CoRh2Ru (space group P4/mmm, No. 123), neutral Co vacancy, 32-site supercell, all Δμ = 0 relative to the elemental phases
functional: DFT (r2SCAN)
defect formation energy: 1.66 eV

MgNiP (space group P4/nmm), Al substituting for Mg, 1 in 16
functional: DFT (r2SCAN)
ΔE_sub: 0.58 eV

Pd2Co3Fe5(101) (space group P4/mmm, No. 123), thickness t = 5.4 Å
functional: DFT (PBEsol)
remark: doubtful: the result may have an error that comes from the set-up or the analysis
largest local magnetic moment (spin contribution): 3.009 Bohr magnetons

AlIn5N3As3 (space group P31m, No. 157)
functional: BEEF-vdW
mean atomic volume: 21.4 Å³/atom

caesium manganese chloride (space group Pm-3m, No. 221), Fe on the Mn site, substitution level 1/8
functional: DFT (r2SCAN)
lattice parameter along the a axis: 5.086 Å
average of the 6 shortest interatomic distances from the doping site: 2.508 Å
ΔV_atom/V_atom: -0.643 %

ZrS2 (space group R-3m), sheet, 3 layers
functional: N12
ionization energy: 6.34 eV
experimental value: ZrS2 (P-3m1): ionisation energy = 6.9 eV (single crystal, (001) face, photoemission threshold)

Zn3Hg2Se2Te3 (space group Cm, No. 8), neutral O interstitial defect, simulation box of 30 atoms
functional: PBEsol+D3(BJ)
calculated highest occupied to lowest unoccupied eigenvalue gap: 0.000 eV

TiMn2Ga3 (space group Cmmm)
functional: MACE-MPA-0 (machine-learned potential)
mean atomic volume: 14.5 Å³/atom

GaZnAsS (space group R3m, No. 160), Sn on the Ga site, substitution level 1/13
functional: DFT (PBEsol)
remark: doubtful
ΔE_sub: 1.55 eV

Y6Ge2As3Se (space group P-1), neutral Se-on-Ge antisite, 36-atom cell, from the pure elements
functional: DFT (PBEsol)
defect formation energy: -2.98 eV

BiCaKI6 (space group P312, No. 149)
functional: PET-OMAD-S (machine-learned potential)
GH: 4.24 GPa
modulus of elasticity (Hill average): 11.09 GPa
elastic modulus C11: 19.17 GPa
elastic modulus C12: 9.41 GPa
elastic modulus C13: 6.77 GPa
elastic modulus C33: 9.87 GPa

In6Ga2As4Sb3P (space group Fmm2)
functional: DFT (PBEsol)
E_form: -0.14 eV per atom

Bi2TiHf3P2 (space group P3m1, No. 156), O on the P site (next to 3 Hf and 3 Ti), 12.5% O substitution
functional: DFT (PBEsol)
density of states within about 0.4 eV of the Fermi energy: 0.394 states/eV per atom

AlGaSc2N4 (space group Pm, No. 6), B on the Ga site, substitution level 1/4
functional: DFT (PBEsol)
ΔE_sub: 0.67 eV

Sc3AgIn2 (space group P4/mmm)
functional: DFT (PBEsol)
elastic modulus C33: 97.61 GPa
elastic modulus C44: 60.35 GPa
νH: 0.313
polycrystalline P-wave velocity: 4.455 km/s
polycrystalline transverse sound velocity: 2.325 km/s
elastic-constant Debye temperature TD: 281.0 K

InAu2Hf2 (space group P4_2/mnm, No. 136)
functional: hybrid DFT (HSE06)
density of states within about 0.4 eV of the Fermi energy: 0.422 states/eV per atom

Mo2YLaO8 (space group I-4m2, No. 119)
functional: DFT (r2SCAN)
magnetic moment: 0.17 μ_B/atom

CuPtW (space group P4/nmm, No. 129)
functional: BEEF-vdW
remark: doubtful: it includes the strain energy of another functional's geometry
E_form: -0.12 eV per atom

In3GaP2Sb2 (space group Pm), neutral P vacancy (next to 2 Ga and 2 In), 32-atom cell, from the pure elements
functional: DFT (PBEsol)
defect formation energy: 0.94 eV

Al4Mg8Ba (space group I4/mmm, No. 139), Cd on the Mg site (10-fold site), substitution level 1/32
functional: MS-PBEl
density of states within about 0.4 eV of the Fermi energy: 0.375 states/eV per atom

AlZn(110) (space group P4/mmm, No. 123), thickness t = 11.9 Å
functional: hybrid DFT (HSE06)
calculated Eg: 0.00 eV

barium ferroniobate (space group Fm-3m, No. 225), N on the O site, substitution level 1/24
functional: hybrid DFT (HSE06)
remark: not the ground state
calculated maximum bandgap in the neighbourhood of the Fermi energy: 1.060 eV
calculated highest occupied to lowest unoccupied eigenvalue gap: 1.060 eV
net spin magnetization integrated over the cell: 19 Bohr magnetons
largest local magnetic moment (spin contribution): 4.191 Bohr magnetons

Ni2La2GeAs (space group P-6m2, No. 187), neutral native Ge interstitial, simulation box of 24 atoms
functional: DFT (r2SCAN)
largest host-atom relaxation distance: 2.157 Å

Na4InBr5 (space group I4/m), (001) surface, 12.2 Å film
functional: hybrid DFT (HSE06)
ionization energy: 5.62 eV